ordered Ga$_{0.5}$Al$_{0.5}$N (P3m1, no. 156) (+3% biaxial strain in the (0001) plane, other dimensions held) was studied in PET-MAD-S 1.6 (machine-learned potential) (remark: without LO-TO splitting), where its highest Γ-point phonon frequency equals 681 cm-1.

Within DFT-LDA, Mg6CdZnO8 (Cmmm) is found to have a theoretical E$_{gap}$ of 2.0 eV.

Within PET-OMat-S (machine-learned potential), L10 NiFe (P4/mmm) (at 20 GPa) is found to have a mean atomic volume of 10 Å^3/atom. In experiments on NiFe (P4/mmm) at ambient pressure, the volume is 11.49 Å³/atom (diffraction).

Mn3Ir (P63/mmc) (-0.75% uniaxial strain along [1-100]) was studied in PET-OMAD-S (machine-learned potential), where its E$_{strain}$ equals 0.739 meV per atom and its uniaxial tensile stress (negative in compression) equals -2.795 GPa.

yttrium hexaboride (Pm$\bar{3}$m, no. 221) was studied in DFT (PBE), where its DOS at the Fermi level equals 0.120 states/eV per atom, its Hill-averaged shear modulus G$_{H}$ equals 79.55 GPa, its modulus of elasticity (Hill average) equals 206.8 GPa, its C11 equals 456.3 GPa, its C12 equals 30.63 GPa and its C44 equals 35.20 GPa. Experiment gives it a Young's modulus of 383 GPa.

Within mBJ, GeZnSi2O6 (R3) is found to have a directional harmonic mean hole mass ⟨1/m$_{h}$*⟩⁻¹ of 1.764 m0.

Within rigid-ion Morse (force field), ordered Sn$_{0.75}$Si$_{0.25}$O$_{2}$ (Cmmm, no. 65) (+3% biaxial strain in the (100) plane) is found to have an E$_{strain}$ of 27.16 meV per atom and an average in-plane stress (tensile positive) of 12.48 GPa.

Within r2SCAN meta-GGA, Mg$_{4}$GeSiO$_{8}$ (C2/m, no. 12) (on the lattice of Mg4SnSiO8) (remark: doubtful) is found to have a directional harmonic mean hole mass ⟨1/m$_{h}$*⟩⁻¹ of 3.193 m0.

Within DFT (PBE), wurtzite SiGe (P63mc) is found to have a total energy with respect to the I$\bar{4}$m2 structure of -270.6 meV per atom.

Within DFT (PBEsol), a sheet of SnPtSe4 is found to have a cell parameter a of 3.757 Å, a b lattice parameter of 6.492 Å, an avg. NN distance r$_{NN}$ of 2.539 Å, an out-of-plane distance between the outermost atoms of 3.001 Å, a shortest Pt–neighbor distance in the first coordination shell of 2.509 Å and a maximum first-shell Pt–neighbour separation r$_{max}$ of 2.510 Å.

Within SevenNet-0 (machine-learned potential), Mg2Cd2Zn3O7 (R3m) (+2.4% biaxial strain in the (0001) plane) is found to have an E$_{strain}$ of 8.547 meV per atom and an average in-plane stress (tensile positive) of 4.104 GPa.

Within DFT (PBE), spinel cadmium indium oxide (Fd$\bar{3}$m, no. 227) (+2.25% biaxial strain in the (110) plane) is found to have a theoretical minimum direct band gap of 0.818 eV.

Within MACE-MPA-0 (machine-learned potential), Zn$_{4}$ReGa (F$\bar{4}$3m, no. 216) (remark: without LO-TO splitting) is found to have a highest Γ-point phonon frequency of 325 cm-1.

Within r2SCAN meta-GGA, cobalt monoaluminide (P2$_{1}$3, no. 198) (+3.6% biaxial strain in the (111) plane) is found to have an average DOS within approximately ±0.2 eV of the Fermi level of 0.720 states/eV per atom.

A sheet of WReS$_{3}$Te was studied in DFT (PBEsol) (remark: doubtful), where its electron work function equals 4.4 eV.

Within DFT (PBE), Ta$_{3}$VO$_{10}$ (Cm, no. 8) is found to have an E$_{f}$ of -2.6 eV/atom.